Calculated properties

With hybrid DFT (HSE06), we obtain for cesium copper oxide (CsCuO) (space group I4/mmm, No. 139) a cell volume per atom of 25 Å^3/atom. As measured, CsCuO (Ama2) has a volume of 25.60 Å³/atom (diffraction).

With r2SCAN+rVV10, we obtain for Sn3Ge4C (space group P3m1, No. 156) a cell volume per atom of 24 Å^3/atom.

Calculations on Cr3Ir (space group Immm) with DFT (PBEsol) yield a cell volume per atom of 12 Å^3/atom. Measurements on Cr3Ir (Pm-3n) find a volume of 12.85 Å³/atom (diffraction).

Calculations on the Ba-Sr-Ca compound Ba2SrCa (space group P4mm, No. 99) with PET-OMat-S (machine-learned potential) yield a cell volume per atom of 55 Å^3/atom.

With HSEsol, we obtain for B2 VRu (remark: doubtful: a missing or small moment may come from starting with too little spin, or none) a cell volume per atom of 13 Å^3/atom. Experiment gives it a volume of 13.37 Å³/atom (diffraction).

Calculations on the Rh-Pt-Zn compound RhPt2Zn (space group R-3m, No. 166) with MACE-MPA-0 (machine-learned potential) yield a cell volume per atom of 15 Å^3/atom.

Calculations on Ge4Sn2STe5 (space group Cm, No. 8) with DFT (PBEsol) yield a cell volume per atom of 27 Å^3/atom.

With MACE-MPA-0 (machine-learned potential), we obtain for the Ag-Cu compound Ag3Cu (space group P4/nmm, No. 129) a cell volume per atom of 17 Å^3/atom.